First-principles data

HSE06+D3 gives rhombohedral MoS2 an ω_max(Γ) in HSE06 without LO-TO splitting of 500 cm⁻¹, a Raman scattering efficiency of the strongest peak above 50 cm⁻¹ (HSE06) of 3813.4 10⁻⁹ per cm and steradian, a HSE06 area fraction of the strongest peak in the Raman spectrum of 61 %, a HSE06 Raman efficiency summed over all non-longitudinal modes above 50 cm⁻¹ of 6202.8 10⁻⁹ per cm and steradian and an ω of the strongest Raman mode in HSE06 of 441 cm⁻¹. Measurements on MoS2 (P63/mmc) find a highest zone-centre phonon of 470 cm⁻¹ (300 K, infrared reflectivity).